DFT results

Compound & Space group & Case & Method & Remark & Volume [Å³ per atom] & observed \\
\hline
HfTiSi2O8 & Pmmm & -3% biaxial strain in the (010) plane & r2SCAN & - & 9 & - \\
Fe & No. 139 & -3.6% biaxial strain in the (110) plane & PET-OMat-S (machine-learned potential) & doubtful: it relaxed to a cell whose proportions differ from the given one's by over 8% & 10 & unstrained Fe (Im-3m): volume = 11.78 Å³/atom (298 K, diffraction) \\
SnGeSiO$_6$ & No. 3 & - & MACE-MPA-0 (machine-learned potential) & - & 18 & - \\
ZrTi$_2$O$_6$ & No. 5 & +1.5% biaxial strain in the (100) plane & PBEsol & - & 21 & - \\
Si$_3$TiO$_8$ & No. 215 & - & PBEsol & - & 8 & - \\
SrLiSn & No. 194 & - & MACE-MPA-0 (machine-learned potential) & - & 29 & - \\
Li$_2$NbOsO$_6$ & No. 146 & -2.4% biaxial strain in the (0001) plane & SevenNet-0 (machine-learned potential) & - & 10 & - \\
Cd4S3Se & R3m & - & PET-OMat-S+D3(BJ) (machine-learned potential) & - & 26 & - \\
K$_4$CdP$_2$ & No. 166 & +1% uniaxial strain along [0001] & revPBE+D3(BJ) & - & 35 & - \\
Zn2SSe & P3m1 & +2.25% biaxial strain in the (0001) plane & MACE-MPA-0 (machine-learned potential) & - & 23 & - \\
Cd5S3Se2 & R3m & at 2 GPa & vdW-DF2 & - & 28 & - \\
GeSi$_3$ & No. 25 & at 4 GPa & r2SCAN & - & 20 & - \\
SrMn$_2$As$_2$ & No. 164 & - & PBE & not the ground state; doubtful & 22 & - \\
GeSb$_2$Se$_4$ & No. 119 & - & PBEsol & - & 25 & - \\
Te & No. 152 & - & rVV10 & - & 36 & volume = 33.77 Å³/atom (diffraction) \\
Zn$_4$SO$_7$ & No. 216 & - & LDA & - & 11 & - \\
orthorhombic Al₃BiLa₂S₉ & Cmmm & at 6 GPa & PBE & - & 19 & - \\
MgAg$_2$In & No. 225 & - & rVV10 & - & 20 & - \\
CuInO$_3$ & No. 160 & -1.6% uniaxial strain along [0001] & PBEsol & - & 11 & - \\
Re$_3$B & No. 63 & at 20 GPa & r2SCAN & - & 12 & Re3B (Cmcm) at ambient pressure: volume = 12.21 Å³/atom (diffraction) \\
In$_3$AlP$_2$N$_2$ & No. 38 & - & PBE & - & 19 & - \\
Ti$_2$O$_3$ & No. 166 & at 3 GPa & PBE+U & - & 20 & Ti2O3 (R-3c) at ambient pressure: volume = 10.53 Å³/atom (diffraction) \\
PtPd3Si4 & Pm & - & PBE & - & 15 & - \\
AgHg$_2$N & No. 123 & - & SevenNet-0 (machine-learned potential) & - & 25 & - \\
NbRuCoAl & No. 99 & - & r2SCAN & - & 14 & - \\
GeHg$_2$SnO$_5$ & No. 156 & at 4.5 GPa & r2SCAN+D3(BJ) & - & 13 & - \\
Pd$_4$GeTi & No. 187 & - & SevenNet-l3i5 (machine-learned potential) & - & 15 & - \\
Sr2HfNbO6 & P4/m & - & PBEsol & - & 13 & - \\
Al2AsSb & P-4m2 & - & PET-MAD-S 1.6 (machine-learned potential) & - & 26 & - \\
BaZrPb$_2$O$_7$ & No. 74 & - & PBEsol & - & 14 & - \\
In$_2$GaAlO$_6$ & No. 146 & - & SevenNet-0+D3(BJ) (machine-learned potential) & - & 11 & - \\
InGaN2 & R3m & - & PET-OMat-S (machine-learned potential) & - & 14 & - \\